First-principles data

rev-vdW-DF2 predicts that ZrPt2S4Te2 [C2/m, monoclinic] has a volume per atom of 22.9 Å³/atom. GGA-PBEsol predicts that MgCd3TeSe3 [Cm] has a lattice parameter a of 16.08 angstrom, a b-axis length of 4.366 angstrom, a unit-cell parameter c of 7.534 angstrom, a calculated density of 5.161 g/cm³, an avg. NN distance r_NN of 2.637 angstrom and a ∠(a, c) of the conventional cell of 117.9 degrees. TM predicts that CrPt5 [P4/mmm, tetragonal] has a ΔH_f of -0.10 eV per atom. HSE gives CaRhAs [P4_2/mmc, tetragonal] a density of states within about 0.2 eV of the Fermi energy of 0.407 states/eV per atom. GGA-PBEsol gives HfNbCS [P3m1, trigonal] a volume per atom of 13.9 Å³/atom. GGA-PBEsol predicts that Fe5BGe2 [I4/mcm] (+3% biaxial strain in the (100) plane, other dimensions held) has a density of states within about 0.4 eV of the Fermi energy of 0.876 states/eV per atom, a degree of spin polarisation around E_F of -60.22 %, a maximum atom-resolved spin moment of 2.071 μB and an average in-plane stress (σ_xx + σ_yy)/2 (tensile > 0) of 10.26 GPa. LDA gives Fe7Cr6 [R-3m, rhombohedral] a density of states within about 0.4 eV of the Fermi energy of 1.469 states/eV per atom, a degree of spin polarisation around E_F of -0.61 % and a maximum atom-resolved spin moment of 0.492 μB. PET-MAD-S 1.6 (machine-learned potential) gives ZrRh6Au2 [Immm] a G_VRH of 83.31 GPa, an isotropic Young's modulus in the Voigt–Reuss–Hill (VRH) scheme of 219.8 GPa, a Poisson's ratio (Voigt–Reuss–Hill average) of 0.319, an isotropic aggregate V_P of 4.843 km/s, a S-wave velocity of the polycrystalline material of 2.495 km/s and a θ_D from elastic constants of 335.8 K. GGA-PBEsol gives D019 Fe3Ga a volume per atom of 11.6 Å³/atom. Measurements on Fe3Ga (Pm-3m) find a volume of 12.67 Å³/atom (diffraction). optPBE-vdW gives AgAuGa2Se4 [Ama2, orthorhombic] a density of states within about 0.4 eV of the Fermi energy of 0.201 states/eV per atom. GGA-PBEsol gives aluminum tetraoxycarbide [Cmc2_1, orthorhombic] (+0.5% uniaxial strain along [001]) (remark: doubtful) a harmonic average of the effective mass of holes over crystal directions of 6.781 m_0. GGA-PBEsol gives Ba2AgLiTe2F2 [P-4m2, tetragonal] an ε_s of 12.4. WC gives Ca2GeSe4 [P2_1/m, monoclinic] a calculated direct band gap of 1.217 eV. r²SCAN gives chalcopyrite silver indium selenide (+0.8% uniaxial strain along [001]) a threshold energy for strong absorption (10 per micrometer) of 1.966 eV, a reflectance R at λ = 589 nm of 27.12 %, a real refractive index (589 nm) of 3.063, a k (589 nm) of 0.552, a real refractive index (193 nm) of 2.103 and a k (193 nm) of 2.025. Experimentally, unstrained AgInSe2 (chalcopyrite, I-42d) has a refractive index of 2.62 (at 10600 nm). OFR2 predicts that Hf5Zn4Al [P4/mmm] has a calculated VBM–CBM gap of 0.00 eV. HSE gives RhCd3Cu4 [I4/mmm, tetragonal] a ΔH_f of -0.02 eV per atom. PBEsol+SOC predicts that Pu2Pt2Pb [P4/mbm, tetragonal] has a density of states within about 0.2 eV of the Fermi energy of 2.586 states/eV per atom, a maximum atom-resolved spin moment of 4.537 μB and a largest magnitude of the atomic orbital moment μ_L of 2.630 μB. LDA gives In3GaP3As [Amm2, orthorhombic] (remark: doubtful: it includes the strain energy of another functional's geometry) a ΔH_f of -0.22 eV per atom. GGA-PBEsol gives WV3O8 [Cmmm, orthorhombic] (+2% biaxial strain in the (001) plane) a calculated VBM–CBM gap of 0.00 eV. SCAN gives Ru5CoNi2 [I4/mmm, tetragonal] a density of states within about 0.2 eV of the Fermi energy of 1.060 states/eV per atom, a degree of spin polarisation around E_F of 0.62 % and a maximum atom-resolved spin moment of 1.773 μB. WC gives CrFe5Al2 [I4/mmm, tetragonal] (+2.4% uniaxial strain along [001]) a density of states within about 0.2 eV of the Fermi energy of 0.920 states/eV per atom, a degree of spin polarisation around E_F of 35.67 % and a maximum atom-resolved spin moment of 2.172 μB. r²SCAN predicts that La4BiAs2Te [P2/m, monoclinic] has a ΔH_f of -1.75 eV per atom. GGA-PBEsol gives MgSn4Se5 [I4/m] a volume per atom of 25.5 Å³/atom. HSE predicts that Fe3NiS6 [R-3, rhombohedral] (remark: doubtful) has a calculated VBM–CBM gap of 0.00 eV. r2SCAN+D3(BJ) gives C4H10F4GeS2 [P2_1/c, monoclinic] (at 6 GPa) a volume per atom of 8.3 Å³/atom. Measurements on C4H10F4GeS2 (P21/c) at ambient pressure find a volume of 10.28 Å³/atom (120 K, diffraction). GGA-PBEsol gives SrAg6Sn2 [P4/mmm, tetragonal] a volume per atom of 21.3 Å³/atom. r2SCAN+D3(BJ) gives SnTi3S8 [R-3m, rhombohedral] (remark: doubtful: the gap is so narrow that the bands may be crossed or inverted) a calculated direct band gap of 0.075 eV. GGA-PBEsol predicts that CsScS2 [P6_3/mmc, hexagonal] (at 0.5 GPa) has an electron effective mass m* of 0.52 m_0. LDA gives Y2PN2 [I4/mmm, tetragonal] a ΔH_f of -0.88 eV per atom. r²SCAN predicts that Mn8Ge [I4/mmm] has a density of states within about 0.2 eV of the Fermi energy of 1.077 states/eV per atom. GGA-PBEsol predicts that SrCaPd2In4Si2 [C2, monoclinic] has a density of states within about 0.2 eV of the Fermi energy of 0.285 states/eV per atom. r2SCAN+rVV10 predicts that CuO2F [C2221] has a density of states within about 0.2 eV of the Fermi energy of 0.146 states/eV per atom.